First-principles data

Formula  Symmetry  Case  Theory  Remark  Result  experiment
MnNi2S6  C2/m, monoclinic  atomically thin sheet, 2 monolayers  r2SCAN meta-GGA  -  largest spin moment on one atom 3.034 μB  -
Mg2LaSi2  P4/mmm, tetragonal  neutral Si_i, supercell of 40 atoms  DFT (PBEsol)  -  density of states within about 0.4 eV of the Fermi level 0.350 states/eV per atom  -
Sn  P4_32_12, tetragonal  -  DFT (PBEsol)  -  volume 29.3 Å³/atom  Sn (I41/amd): volume 27.05 Å³/atom (diffraction)
Ta3Nb3Pt2  R32  (10-10) surface, 8.4 Å film  HSE06 hybrid DFT  -  theoretical band gap 0.00 eV  -
Ru4Ir  P-6m2, hexagonal  Pd_Ru (site 1 of 5), with 4.17% palladium  r2SCAN meta-GGA  -  lattice constant a 2.713 Å; lattice constant c 21.54 Å; mean distance from the doped site to its 12 nearest neighbours 2.709 Å; change in volume per atom 0.244 %  -
Cs2TcBr6  Fm-3m, cubic  -  optB88-vdW  -  density of states within about 0.2 eV of the Fermi level 1.498 states/eV per atom  -
CoCu2Al4  -  (100) film, about 12 Å thick (on the ordered crystal's own axes)  HSEsol  -  work function 4.21 eV  -
B4CO4  -  thin film exposing the (110) face, about 12 Å thick, orientation given in the ordered crystal's axes, with sulfur in place of the outermost oxygen  HSE06 hybrid DFT  -  ionization energy 6.88 eV  -
chalcopyrite AgGaS2  I-42d, tetragonal  W_Ga, site fraction 1/10  DFT (PBEsol)  -  substitution energy 2.94 eV  -
InAl3N4  Cmmm, orthorhombic  -  HSE06 hybrid DFT  -  theoretical widest gap near the Fermi level 4.393 eV; theoretical gap between filled and empty levels 4.393 eV  -
Ba2LaTaO6  R-3, rhombohedral  neutral O_i, supercell of 30 atoms  r2SCAN meta-GGA  -  largest shift of a host atom 0.774 Å  -
CeSI  Pbca, orthorhombic  -  DFT (PBEsol)  -  volume 28.9 Å³/atom  volume 30.90 Å³/atom (diffraction)
SnAsSe3  P6_3mc, hexagonal  -  r2SCAN meta-GGA  -  density of states within about 0.2 eV of the Fermi level 0.501 states/eV per atom  -
Pd3Au3Ga2  P-62m, hexagonal  -  r2SCAN+rVV10  -  density of states within about 0.4 eV of the Fermi level 0.364 states/eV per atom  -
Mg2ZnCdS4  Cm  -  MS-B86bl  -  volume 23.1 Å³/atom  -
Sr2Ti3O8  C2/m  Sc substituting for Ti (site 2 of 2), 1 in 6  DFT (PBEsol)  doubtful: the moment doesn't fit the electron count, so bands are partly filled on this k-mesh  net spin moment of the cell 0.641 μB; largest spin moment on one atom 0.084 μB  -
Ti3AlC  Pm-3m  -  r2SCAN meta-GGA  -  lattice constant a 4.167 Å  a = 4.16 Å (perovskite)
Co2Cu5  C2/m, monoclinic  (100) surface, 12.3 Å slab  r2SCAN meta-GGA  -  work function 4.63 eV  -
Heusler MgNi2Sb  -  (110) surface, 6.5 Å slab  PBEsol+DMFT  -  largest lasting moment of a d shell in the paramagnet 0.106 μB; largest instantaneous moment of a d shell 0.920 μB; mass enhancement of the quasiparticles 1.332  -
Mg2InBi  P4/mmm  Si substituting for Bi, 1 in 8  HSE06 hybrid DFT  -  density of states within about 0.4 eV of the Fermi level 0.330 states/eV per atom  -
LuSbI6  C2  Se substituting for I (site 3 of 3), 1 in 24  rVV10  -  substitution energy 1.77 eV  -
LaYIr2P2O2  P4mm  Se substituting for P (site 1 of 2), 1 in 8  r2SCAN meta-GGA  -  lattice constant a 3.971 Å; lattice constant c 8.490 Å; mean distance from the doped site to its 4 nearest neighbours 2.754 Å; change in volume per atom 1.625 %  -
CdSbO3  R3, rhombohedral  -  HSE06 hybrid DFT  -  theoretical widest gap near the Fermi level 2.197 eV; theoretical gap between filled and empty levels 2.197 eV  -
Ca6Zn5Sn  Immm  -  DFT-LDA  -  volume 22.8 Å³/atom  -